Calculated properties

When SrMn2F6 in #162 is calculated with r2SCAN+U (remark: the magnetic order is undecided), the maximum local magnetic moment is 4.27 μB, the net magnetization is 0.85 T and the E(lowest non-FM order) − E(FM) is 0.0 meV per magnetic atom.
When Bi2Cu5B4O14 in #2 is calculated with r2SCAN+U (remark: the magnetic order is undecided), the maximum local magnetic moment is 0.72 μB, the net magnetization is 0.04 T and the E(lowest non-FM order) − E(FM) is -3 meV per magnetic atom.
We ran r2SCAN+U on NiGeO2 in #14 and found that its maximum local magnetic moment is 1.66 μB, its net magnetization is 0.00 T and its E(lowest non-FM order) − E(FM) is -1 meV per magnetic atom.
We ran r2SCAN+U on Fe3Si2O8 in P21/c and found that its maximum local magnetic moment is 3.98 μB, its net magnetization is 0.00 T and its E(lowest non-FM order) − E(FM) is -69 meV per magnetic atom.
We ran r2SCAN on Mn11Pd21 in #123 and found that its maximum local magnetic moment is 4.26 μB, its net magnetization is 0.52 T, its magnitude of the spin polarization at the Fermi level is 16 % and its E(lowest non-FM order) − E(FM) is -91 meV per magnetic atom. Experiment gives it an ordered moment of 4 μB (for Mn, neutron diffraction).
We ran r2SCAN+U on Sr2CoSi2O7 in #113 and found that its maximum local magnetic moment is 2.51 μB, its net magnetization is 0.00 T and its E(lowest non-FM order) − E(FM) is -3 meV per magnetic atom. Experimentally, it has an ordered moment of 2.86 μB (single crystal, for Co, 2.3 K, single-crystal neutron diffraction) and a saturation moment per atom of 0.2917 μB (single crystal, in a saturating field, 2 K, high-field magnetization up to 32 T).
When CdPuO4 in #65 is calculated with r2SCAN, the maximum local magnetic moment is 1.94 μB, the net magnetization is 0.00 T and the E(lowest non-FM order) − E(FM) is -2 meV per magnetic atom.
When LuZnFeO4 in #12 is calculated with HSE06, the maximum local magnetic moment is 3.92 μB, the net magnetization is 0.00 T and the E(lowest non-FM order) − E(FM) is -93 meV per magnetic atom.
When dimolybdenum trisulfide in #11 is calculated with r2SCAN (remark: the magnetic order is undecided), the maximum local magnetic moment is 0.10 μB, the net magnetization is 0.02 T, the magnitude of the spin polarization at the Fermi level is 33 % and the E(lowest non-FM order) − E(FM) is 4 meV per magnetic atom.
When NiPd in #166 is calculated with r2SCAN, the maximum local magnetic moment is 1.04 μB, the net magnetization is 0.52 T, the magnitude of the spin polarization at the Fermi level is 45 % and the E(lowest non-FM order) − E(FM) is 101 meV per magnetic atom.
We ran r2SCAN+U+rVV10 on CuZn2V2O8 in #2 and found that its maximum local magnetic moment is 0.68 μB, its net magnetization is 0.00 T and its E(lowest non-FM order) − E(FM) is -7 meV per magnetic atom.
When Mn2In2O7 in Fd-3m is calculated with r2SCAN+U, the maximum local magnetic moment is 2.68 μB, the net magnetization is 0.607 T and the E(lowest non-FM order) − E(FM) is 13 meV per magnetic atom.
When MnCo7 in #225 is calculated with r2SCAN, the maximum local magnetic moment is 3.31 μB, the net magnetization is 2.07 T, the magnitude of the spin polarization at the Fermi level is 57 % and the E(lowest non-FM order) − E(FM) is 123 meV per magnetic atom.
We ran r2SCAN on BiMnO3 in Pnma and found that its maximum local magnetic moment is 3.43 μB, its net magnetization is 0.79 T, its magnitude of the spin polarization at the Fermi level is 100 % and its E(lowest non-FM order) − E(FM) is 26 meV per magnetic atom. In the lab, BiMnO3 (monoclinic distorted perovskite, C2/c) shows a saturation moment per atom of 0.72 μB (ceramic, 5 K, magnetometry). In the lab, BiMnO3 (monoclinic perovskite, C2) shows an ordered moment of 3.2 μB (for Mn, 20 K, neutron powder diffraction).
We ran r2SCAN on MnCoGa in #156 (remark: the magnetic order is undecided) and found that its maximum local magnetic moment is 3.29 μB, its net magnetization is 0.33 T, its magnitude of the spin polarization at the Fermi level is 63 % and its E(lowest non-FM order) − E(FM) is -16 meV per magnetic atom.
We ran r2SCAN on NdMn2Ge2 in #139 (remark: 4f moments left out) and found that its maximum local magnetic moment is 3.65 μB, its net magnetization is 0.00 T, its magnitude of the spin polarization at the Fermi level is 0.00 % and its E(lowest non-FM order) − E(FM) is -76.1 meV per magnetic atom. In the lab, NdMn2Ge2 (I4/mmm) shows an ordered moment of 2.7 μB (for Mn, 2 K, neutron diffraction) and a saturation moment per atom of 1.2 μB (ThCr2Si2 type, powder, 4.2 K, at 20 kOe, Faraday method).
When LiMnGe in F-43m is calculated with r2SCAN, the maximum local magnetic moment is 4.05 μB, the net magnetization is 0.87 T, the magnitude of the spin polarization at the Fermi level is 100 % and the E(lowest non-FM order) − E(FM) is 185 meV per magnetic atom.
We ran r2SCAN on Cr5Ga in #65 and found that its maximum local magnetic moment is 2.66 μB, its net magnetization is 0.43 T and its magnitude of the spin polarization at the Fermi level is 31 %.
We ran r2SCAN on GdMgSn in #139 and found that its maximum local magnetic moment is 7.21 μB, its net magnetization is 0.00 T, its magnitude of the spin polarization at the Fermi level is 0.00 % and its E(lowest non-FM order) − E(FM) is -25 meV per magnetic atom.
We ran r2SCAN on TaMnPt6 in P4/mmm and found that its maximum local magnetic moment is 4.25 μB, its net magnetization is 0.47 T, its magnitude of the spin polarization at the Fermi level is 7 % and its E(lowest non-FM order) − E(FM) is 5 meV per magnetic atom.
We ran HSE06 on Li2CuW2O8 in #2 and found that its maximum local magnetic moment is 0.77 μB, its net magnetization is 0.00 T and its E(lowest non-FM order) − E(FM) is -1 meV per magnetic atom. As measured, it has an ordered moment of 0.65 μB (for Cu, 1.5 K, neutron powder diffraction).
When LaUN2 in #166 is calculated with r2SCAN, the maximum local magnetic moment is 1.25 μB, the net magnetization is 0.00 T, the magnitude of the spin polarization at the Fermi level is 0.00 % and the E(lowest non-FM order) − E(FM) is -19 meV per magnetic atom.
We ran r2SCAN+U on holmium chromate in #141 (remark: 4f moments left out) and found that its maximum local magnetic moment is 0.80 μB, its net magnetization is 0.15 T and its E(lowest non-FM order) − E(FM) is 5 meV per magnetic atom.
When MnCo2Al4 in R-3m is calculated with r2SCAN, the maximum local magnetic moment is 3.17 μB, the net magnetization is 0.00 T, the magnitude of the spin polarization at the Fermi level is 0.00 % and the E(lowest non-FM order) − E(FM) is -15 meV per magnetic atom.
When Ni3Cu in Pm-3m is calculated with r2SCAN, the maximum local magnetic moment is 0.62 μB, the net magnetization is 0.47 T, the magnitude of the spin polarization at the Fermi level is 62 % and the E(lowest non-FM order) − E(FM) is 52 meV per magnetic atom.
We ran r2SCAN on Co2MnSi in P4/mmm and found that its maximum local magnetic moment is 3.09 μB, its net magnetization is 1.33 T, its magnitude of the spin polarization at the Fermi level is 100 % and its E(lowest non-FM order) − E(FM) is 121 meV per magnetic atom. Experimentally, Co2MnSi (Heusler, Fm-3m) has an ordered moment of 3.57 μB (for Mn). Experimentally, Co2MnSi (full Heusler, Fm-3m) has a saturation magnetisation of 1.27 T.
We ran r2SCAN on Fe3CoB4 in Pm and found that its maximum local magnetic moment is 2.13 μB, its net magnetization is 0.00 T, its magnitude of the spin polarization at the Fermi level is 0.00 % and its E(lowest non-FM order) − E(FM) is -44 meV per magnetic atom.
When BaSrFe4O7 in #9 is calculated with r2SCAN+U, the maximum local magnetic moment is 3.70 μB, the net magnetization is 0.00 T and the E(lowest non-FM order) − E(FM) is -118 meV per magnetic atom.
When Cu2MnGeS4 in Pmn21 is calculated with HSE06, the maximum local magnetic moment is 4.32 μB, the net magnetization is 0.00 T and the E(lowest non-FM order) − E(FM) is -4 meV per magnetic atom. As measured, it has an ordered moment of 4.3 μB (for Mn, neutron diffraction).
We ran r2SCAN+U+rVV10 on CuTiF6 in P-1 and found that its maximum local magnetic moment is 0.83 μB, its net magnetization is 0.00 T and its E(lowest non-FM order) − E(FM) is -1 meV per magnetic atom.
We ran r2SCAN+U on FeV2O6 in #15 and found that its maximum local magnetic moment is 3.44 μB, its net magnetization is 0.00 T and its E(lowest non-FM order) − E(FM) is -1 meV per magnetic atom.
When FeIr7 in #225 is calculated with r2SCAN, the maximum local magnetic moment is 3.39 μB, the net magnetization is 0.00 T, the magnitude of the spin polarization at the Fermi level is 0.00 % and the E(lowest non-FM order) − E(FM) is -100 meV per magnetic atom.